{"compound": "C2N2Se2Sr", "space_group": "C2/c", "system": "-1.2% [001] uniaxial strain", "method": "HSE06@PBE", "theoretical VBM–CBM gap [eV]": 4.31}
{"compound": "In4Se3S", "space_group": "P3m1", "method": "HSE06@PBE", "theoretical VBM–CBM gap [eV]": 1.16}
{"compound": "Ba2AlTaO6", "space_group": "P4/mmm", "system": "+2% biaxial strain in the (001) plane", "method": "GW (G₀W₀@PBE)", "theoretical VBM–CBM gap [eV]": 2.33}
{"compound": "MgAlCH", "space_group": "P4/mmm", "method": "DFT (PBEsol)", "theoretical VBM–CBM gap [eV]": 0.00}
{"compound": "HfN2Ti", "space_group": "C2", "system": "+2.4% biaxial (001) strain at constant perpendicular cell length", "method": "r2SCAN meta-GGA", "theoretical VBM–CBM gap [eV]": 0.00}
{"compound": "w-BN", "space_group": "P63mc", "method": "DFT-LDA", "theoretical VBM–CBM gap [eV]": 4.98, "experimental value": "BN (phase not stated): band gap = 5.9 eV (298 K)"}
{"compound": "Al5PAs3Sb", "space_group": "R3m", "method": "DFT (PBEsol)", "theoretical VBM–CBM gap [eV]": 0.38}
{"compound": "La2SSe2", "space_group": "P-6m2", "system": "biaxially strained by -1.5% in the (10-10) plane", "method": "GW (G₀W₀@PBE)", "theoretical VBM–CBM gap [eV]": 1.99}
{"compound": "GeHfO8Zr2", "space_group": "P-4m2", "system": "at 16 GPa", "method": "DFT (PBEsol)", "theoretical VBM–CBM gap [eV]": 1.24}
{"compound": "beta-trilithium nitride", "method": "HSE06@PBE", "theoretical VBM–CBM gap [eV]": 2.33, "experimental value": "Li3N (P6/mmm): band gap = 2.2 eV (300 K)"}
{"compound": "Sr4As2O", "space_group": "I4/mmm", "system": "on the lattice of Sr4P2O", "method": "DFT (PBE)", "theoretical VBM–CBM gap [eV]": 1.11}
{"compound": "rhombohedral tetraaluminium tricarbide", "system": "biaxially strained by +1.5% in the (0001) plane", "method": "DFT (PBE)", "theoretical VBM–CBM gap [eV]": 1.33, "experimental value": "unstrained Al4C3 (R-3m): band gap = 2.3 eV (single crystal, optical absorption)"}
{"compound": "F6InLiTl2", "space_group": "Fm-3m", "method": "PBE0@PBE", "theoretical VBM–CBM gap [eV]": 6.02}
{"compound": "GeSiO4", "space_group": "Cmmm", "system": "+1% biaxial strain in the (001) plane", "method": "HSE06@PBE", "theoretical VBM–CBM gap [eV]": 4.91}
{"compound": "HfO5W", "space_group": "Pmma", "method": "HSE06@PBE", "theoretical VBM–CBM gap [eV]": 1.82}
{"compound": "diphosphorus triselenide", "system": "2D form, +2% in-plane uniaxial strain perpendicular to the shortest lattice vector, other dimensions fixed", "method": "HSEsol", "theoretical VBM–CBM gap [eV]": 2.67}